How well do first-principles methods describe RbAuBr4 (P21/c)?

Formation energy. Calculations give -0.919 eV/atom with PET-OMat-S (machine-learned potential), -0.891 eV/atom with PBEsol, -0.883 eV/atom with r2SCAN, -0.804 eV/atom with HSE06+D3 and -0.855 eV/atom with r²SCAN+rVV10. Experiment gives -497.5 kJ/mol, or -0.8594 eV/atom (formation enthalpy, isoperibol solution calorimetry).

Volume. Calculations give 33.17 Å³/atom with PBEsol, 34.43 Å³/atom with PET-MAD-S 1.6 (machine-learned potential), 32.07 Å³/atom with HSE06+D3, 32.58 Å³/atom with r²SCAN+rVV10, 37.61 Å³/atom with PET-OMat-S (machine-learned potential), 36.94 Å³/atom with HSE06 and 34.68 Å³/atom with r2SCAN. Measurements give 33.87 Å³/atom (diffraction).